{"formula": "HgCdMg₃SeTe₄", "sg": "P1, triclinic", "xc": "PBEsol", "cell volume per atom [Å^3/atom]": 32.2}
{"formula": "Ti₃SiO₈", "sg": "Immm, orthorhombic", "xc": "rigid-ion Morse (force field)", "cell volume per atom [Å^3/atom]": 9.9}
{"formula": "Nb₂Zr₃N₅", "sg": "C2/m, monoclinic", "xc": "PBEsol", "cell volume per atom [Å^3/atom]": 11.3}
{"formula": "AgCaSb", "sg": "Pnma, orthorhombic", "xc": "SevenNet-l3i5 (machine-learned potential)", "cell volume per atom [Å^3/atom]": 25.5, "lab value": "volume 24.75 Å³/atom (diffraction)"}